rock-salt ScS [Fm-3m], (001) surface, 7.7 Å film | DFT (r2SCAN) | electronic DOS in a window of about ±0.2 eV centered on the Fermi energy 0.446 states/eV per atom
Co2BaP2O8 [R-3] | DFT-PBE | magnetic moment 0.46 μ_B/atom
ZnMnS2(11-20) slab [P3m1], t_film = 7.7 Å | hybrid DFT (HSE06) (remark: not the ground state; doubtful: the run may have ended in a false, metastable or unconverged electronic or spin state) | calculated energy gap 2.95 eV
AgInSn [P3m1], (11-20) surface, 8.5 Å film | DFT-PBE | electronic DOS in a window of about ±0.2 eV centered on the Fermi energy 0.519 states/eV per atom
ordered Hf0.5Ti0.5Si2(010) slab [Amm2], t_film = 3.6 Å | DFT (LDA) | electronic DOS in a window of about ±0.2 eV centered on the Fermi energy 0.941 states/eV per atom
wurtzite zinc monoxide(10-10) slab [P6_3mc], t_film = 14.2 Å | r2SCANh+D4 | valence band maximum below the vacuum level 6.56 eV [experiment: ionisation energy = 7.82 eV ((10-10) face)]
CdHgScNa(110) slab [P4mm], t_film = 4.9 Å | revPBE | calculated energy gap 0.00 eV
Cu2ScPS2 [I4/mmm] | DFT-PBEsol | lattice parameter a 3.679 Å | c-axis length 15.84 Å | density 4.137 g/cc | mean nearest-neighbour distance 2.396 Å | minimum distance between any two atoms 2.299 Å
titanium orthosilicate (TiSiO4) [F-43m], neutral Ti_{i} center, 24-atom simulation cell | LDA+U | total spin magnetic moment of the cell 2 μB | maximum local spin moment 1.765 μB
MoWS2Se2 [P-6m2] | SevenNet-0+D3(BJ) (machine-learned potential) | second-order elastic constant C44 9.64 GPa | isotropic Poisson ratio (VRH) 0.332
In2Zn3S6 [P3m1], Li_{Zn} center (site 3 of 3), 1 out of 9 | r2SCAN+D3(BJ) | lattice parameter a 3.835 Å | c-axis length 18.39 Å | average distance from the dopant site to its 4 nearest neighbors 2.373 Å | atomic volume change ΔΩ/Ω0 0.297 %
Pt2Sn2Se3S5, 2D form | DFT-PBE (remark: doubtful) | CBM depth below vacuum 4.85 eV
LaB6 [Pm-3m], (111) surface, 4.8 Å film | RPBE+D3 | valence band maximum below the vacuum level 3.96 eV
Cu7NaO4 [C2/m], N_{O} center (4-fold site), 1 out of 8 | DFT-PBEsol | lattice parameter a 6.360 Å | b lattice parameter 5.848 Å | c-axis length 8.607 Å | average distance from the dopant site to its 4 nearest neighbors 1.802 Å | atomic volume change ΔΩ/Ω0 -0.467 %
V2TiZrSi8 [C222] | DFT-PBEsol | formation energy per atom -0.57 eV atom⁻¹
TiNiSi [F-43m], (110) surface, 9.9 Å film | DFT-PBEsol | CBM depth below vacuum 4.16 eV
In2Sc2YN5(010) slab [Imm2], t_film = 9.2 Å | DFT (r2SCAN) | CBM depth below vacuum 2.63 eV
A-type Lu2O3 [P-3m1], (0001) surface, 17.3 Å film | MACE-MPA-0 (machine-learned potential) | specific surface energy 0.70 J/m^2
hcp metallic silver | DFT (LDA) | electronic DOS in a window of about ±0.4 eV centered on the Fermi energy 0.283 states/eV per atom
HgCdSSe(11-20) slab [R3m], t_film = 8.4 Å | DFT (LDA) | specific surface energy 0.37 J/m^2
TiKPBr(11-20) slab [R3m], t_film = 3.8 Å | DFT-PBEsol | mean nearest-neighbour distance 2.622 Å | slab thickness d between the centres of the outermost atoms 2.729 Å | minimum distance between any two atoms 2.354 Å
Al3P2As [P3m1], Sb_{As} center, 1 out of 4 | DFT-PBE | energy of substitution 1.10 eV
ordered InTe0.5Se0.5 [R3m], 2D form, 2-layer slab | PW91 (remark: doubtful) | valence band maximum below the vacuum level 5.13 eV
WHfN2(11-20) slab [P-6m2], t_film = 5.9 Å | PET-OMAD-S (machine-learned potential) | specific surface energy 2.40 J/m^2
AlB2N3(010) slab [Cc], t_film = 12.1 Å | DFT-PBEsol | specific surface energy 2.25 J/m^2
ordered RuGe0.5Si0.5 [P2_1], Co_{Ru} center (next to 3 Ge, 6 Ru and 4 Si), 1 out of 16 | DFT-PBE | lattice parameter a 4.798 Å | b lattice parameter 4.805 Å | c-axis length 4.807 Å | average distance from the dopant site to its 13 nearest neighbors 2.717 Å | atomic volume change ΔΩ/Ω0 -0.785 %
SnAg3, (100) thin film, thickness ~7 Å, Cu replacing the outermost Ag atoms | DFT-PBE | mean nearest-neighbour distance 2.714 Å | thickness between the outermost atoms 4.940 Å | nearest-neighbour separation between a substitutional atom and the host film 2.696 Å
ReVB4 [P-6m2], neutral Vac_{Re} center, 24-site supercell, all Δμ = 0 relative to the elemental phases | MACE-MPA-0 (machine-learned potential) | energy of formation 3.90 eV
CuZrHf [I4mm] | PET-MAD-S 1.6 (machine-learned potential) | GH 46.30 GPa | Hill-averaged Young's modulus 120.8 GPa | second-order elastic constant C11 146.3 GPa | second-order elastic constant C12 62.30 GPa | second-order elastic constant C13 90.14 GPa | second-order elastic constant C33 160.0 GPa
FeKCl3(001) slab [Pnma], t_film = 7.1 Å | PET-OMat-S (machine-learned potential) | specific surface energy 0.20 J/m^2
zirconium disilicide (ZrSi2) [Cmcm], (110) facet, t_film = 10.7 Å | DFT (r2SCAN) | WF 3.04 eV [experiment: ZrSi2 (Cmcm): work function = 3.95 eV]
Sn3GeS7Se [P3m1] | PBE+D3(BJ) | density 4.610 g/cc | mean nearest-neighbour distance 2.557 Å | lattice parameter a 3.626 Å | c-axis length 23.16 Å | avg. distance from Sn to its 6 NNs 2.587 Å | avg. distance from Ge to its 6 NNs 2.484 Å